First-principles data

## δ-CsPbI$_3$ (Pnma, orthorhombic)
MS2 results
ΔE$_f$: -1.05 eV atom⁻¹
experimental value: formation enthalpy = -538.9 kJ/mol (solution calorimetry in DMSO)

## chernovite-(Y) (YAsO$_4$)
DFT-PBEsol results
ΔE$_f$: -2.48 eV atom⁻¹